Computed values

1. MnBiS2Br (C2/m): PET-OMat-S (machine-learned potential) (remark: not the ground state) volume 24.0 Å³ per atom
2. NbPt2SeS2Te3 (Cm): rev-vdW-DF2 volume 24.0 Å³ per atom
3. La2Pt3ZnSn4 (P-4m2): DFT-r2SCAN volume 22.8 Å³ per atom
4. IrAl2 (Cmcm): DFT-PBEsol volume 15.1 Å³ per atom
5. Ga2AlAsP2 (C2): GFN1-xTB (tight binding) (remark: doubtful: it relaxed to a cell whose proportions differ from the given one's by over 8%) volume 18.3 Å³ per atom
6. BiSbSSe2 (P2/m): PET-OMat-S+D3(BJ) (machine-learned potential) volume 26.5 Å³ per atom
7. V3Cr (P4/mmm): DFT-PBEsol volume 12.4 Å³ per atom
8. YScInAl (F-43m): MACE-MPA-0 (machine-learned potential) volume 23.5 Å³ per atom
9. L21 Rh2CuSn: DFT-PBEsol volume 14.4 Å³ per atom [lab value: volume 14.51 Å³/atom (diffraction)]
10. Ca5LaN4 (C2/m): PET-OMat-S (machine-learned potential) volume 20.8 Å³ per atom
11. Hf2Pt2ZnCd (P-1): DFT-r2SCAN volume 17.8 Å³ per atom
12. PtNi5Al6 (Cmmm): EAM (force field) volume 13.4 Å³ per atom
13. Ti6Ag3Au5 (Amm2): MACE-MPA-0 (machine-learned potential) volume 17.2 Å³ per atom
14. CdHgS2 (P-4m2): DFT-PBEsol volume 25.0 Å³ per atom
15. Y2Hf3TiRh6 (I4mm): DFT-r2SCAN volume 17.8 Å³ per atom
16. Ba2AgCuO4 (P4/mmm): DFT (LDA) volume 15.1 Å³ per atom
17. rubidium calcium chloride (RbCaCl3) (P4/mbm): DFT-HSE06 volume 30.8 Å³ per atom
18. Mn2FePtPd8 (Cm): PET-OMat-S (machine-learned potential) volume 14.9 Å³ per atom
19. K5RbAu2Br4 (C2): DFT-r2SCAN volume 37.4 Å³ per atom
20. Ca2Pb3As3O12Cl (P63/m): HISS volume 15.3 Å³ per atom [lab value: volume 15.23 Å³/atom (diffraction)]
21. Hf3Nb3CoSb2 (P-62m): OFR2 volume 18.8 Å³ per atom
22. CsRbAg6S4 (C2/m): HISS+SOC volume 32.2 Å³ per atom
23. SnSi3O8 (Immm): DFT-PBEsol volume 8.9 Å³ per atom
24. CuBi3O6 (P2/m): MACE-MPA-0+D3(BJ) (machine-learned potential) volume 14.7 Å³ per atom